Task: estimate the HSE06 result for tetragonal yttrium orthovanadate (I41/amd).
Answer: theoretical Eg (direct) 4.49 eV
Measurements on it find a band gap of 3.8 eV.

Q: What does HSE06 give for monoclinic Co1 Ir1 La2 O6 (P21/c)?
A: The theoretical Eg (direct) is 1.31 eV, the D_calc is 8.30 g/cc and the decomposition energy ΔEd (compound minus competing phases) is -8 meV atom⁻¹.
As measured, it has a band gap of 0.26 eV (thermal activation of resistivity).

Q: What does HSE06 give for CdPo (F-43m)?
A: The theoretical Eg (direct) is 0.14 eV and the theoretical SOC-corrected band gap is 0.00 eV.

Q: What does HSE06 give for zircon-type bismuth orthovanadate?
A: The theoretical Eg (direct) is 3.74 eV and the theoretical SOC-corrected band gap is 3.47 eV.

Q: What does HSE06 give for orthorhombic Cd1 Hg2 Te3 (Cmc21)?
A: The theoretical Eg (direct) is 0.52 eV and the theoretical SOC-corrected band gap is 0.22 eV.

Q: What does HSE06 give for Ba2CdSe3 (Pnma)?
A: The theoretical Eg (direct) is 2.59 eV and the theoretical SOC-corrected band gap is 2.47 eV.

Q: What does HSE06 give for tetragonal Al2 Sn1 Te1 (P-4m2)?
A: The theoretical Eg (direct) is 1.06 eV and the theoretical SOC-corrected band gap is 0.80 eV.

Q: What does HSE06 give for orthorhombic K2 Te2 Zn1 (Ibam)?
A: The theoretical Eg (direct) is 2.95 eV, the theoretical SOC-corrected band gap is 2.67 eV, the D_calc is 3.65 g/cc and the decomposition energy ΔEd (compound minus competing phases) is -44 meV atom⁻¹.
Measurements on it find a band gap of 3.0 eV (powder, optical).

Task: estimate the HSE06 result for cubic ordered Ga0.75Al0.25P (P-43m).
Answer: theoretical Eg (direct) 2.30 eV and theoretical SOC-corrected band gap 2.25 eV

Q: What does HSE06 give for monoclinic Mg4 S6 Si1 (Cc)?
A: The theoretical Eg (direct) is 3.82 eV.

Q: What does HSE06 give for hexagonal Ba1 Nb4 O11 (P6322)?
A: The theoretical Eg (direct) is 4.31 eV and the theoretical SOC-corrected band gap is 4.07 eV.

Task: estimate the HSE06 result for cubic gadolinium zirconate (Fd-3m).
Answer: theoretical Eg (direct) 4.79 eV, D_calc 6.87 g/cc and decomposition energy ΔEd (compound minus competing phases) 15 meV atom⁻¹